[r2SCAN meta-GGA] ordered Hg₀.₂₅Mg₀.₇₅S₀.₇₅Te₀.₂₅ [R3m, #160]: cell volume per atom = 25.7 Å³/atom
[HSE06 hybrid DFT] Al₂BeSeTe₃ [P1, #1]: calculated E_g^dir = 2.449 eV
[DFT (PBEsol)] ZrTiNSe [R3m] (remark: without LO-TO splitting): highest phonon wavenumber at q = 0 (without LO–TO splitting) = 505 1/cm
[rev-vdW-DF2] CsHSe [I4mm, #107]: calculated E_g^dir = 2.291 eV
[PET-OMAD-S (machine-learned potential)] CdRh₅ [P4/mmm, #123], +2.4% [110] uniaxial strain, lateral dimensions fixed: elastic strain energy = 9.573 meV atom⁻¹, uniaxial stress σ (positive in tension) = 8.549 GPa
[r²SCAN+D3(BJ)-ATM] ordered Cs₁.₅Li₁.₅Sb [R3̄m, #166] (remark: doubtful): directionally averaged hole effective mass (harmonic mean) = 1.408 m_0
[r2SCAN meta-GGA] rutile O₂Ru: length of lattice vector a = 4.480 Å, unit cell dimension c = 3.107 Å, crystallographic density D_x = 7.088 g/cm^3, average distance from each atom to its closest neighbor = 1.934 Å; vs experimental value: a = 4.51, c = 3.11 Å (tetragonal), density = 6.97 g/cm³ (rutile)
[DFT (PBEsol)] Ca₂Cl₂HgO₂ [C2/m, #12]: static ε_r = 7.6
[DFT-LDA] AgAuIn₂ [Pm, #6]: E_f = -0.14 eV per atom
[DFT-LDA] NNi [F4̄3m, #216]: electronic density of states near the Fermi level (within about 0.2 eV) = 0.855 states/eV per atom, average electron speed at the Fermi level = 5.055 10⁵ m/s
[r²SCAN+D3(BJ)] Pt2Se3Te [P3m1], +2% uniaxial strain along [1-100], other dimensions held: calculated energy gap = 0.00 eV
[DFT (PBEsol)] Cs₂H₄Mg [I4/mmm, #139]: cell volume per atom = 18.7 Å³/atom; vs experimental value: Cs2H4Mg (Pnma): volume = 23.59 Å³/atom (diffraction)